First-principles data

Compound & Space group & Method & Result & experiment \\
\hline
ScGaAl$_2$ & No. 123 & DFT-r2SCAN & calculated density 4.16 g/cm^3; energy relative to competing phases 1 meV atom⁻¹; atomisation energy per atom 4.01 eV per atom; density of states at the Fermi energy 0.30 per eV per atom & - \\
TlSe & I4/mcm & HSE06+D3 & computed lowest direct bandgap 0.91 eV; calculated density 8.74 g/cm^3; energy relative to competing phases -40 meV atom⁻¹ & smallest direct gap = 0.99 eV (in the basal plane, polarised optical measurement), density = 8.2 g/cm³ (tetragonal) \\
Y$_2$Pt$_3$ & No. 71 & DFT-r2SCAN & formation energy from the elements -1.24 eV per atom & - \\
LiTl$_2$YCl$_6$ & No. 148 & r²SCAN+rVV10 & mean atomic volume 26.1 Å³/atom & - \\